DFT results

CrBaF6 [R-3m, No. 166]
functional: SOGGA11
volume: 18.0 Å³ per atom
lab value: volume 13.83 Å³/atom (diffraction)

ZnCaGeS4 [I-4, No. 82]
functional: vdW-DF-cx
hole mass (harmonic mean over directions): 0.699 m_e

Zn2GaFe3 [P6/mmm, No. 191]
functional: LDA
remark: not the ground state
net moment: 0.00 μB per atom

HgNa2S2 [I4/mmm, No. 139]
functional: r²SCAN
remark: doubtful
hole mass (harmonic mean over directions): 1.134 m_e